Computed values

Formula, Symmetry, measured, Method, Volume [Å³/atom]
orthorhombic lithium superoxide (LiO2), Cccm, LiO2 (Fm-3m): volume 8.59 Å³/atom (diffraction), DFT-r2SCAN, 12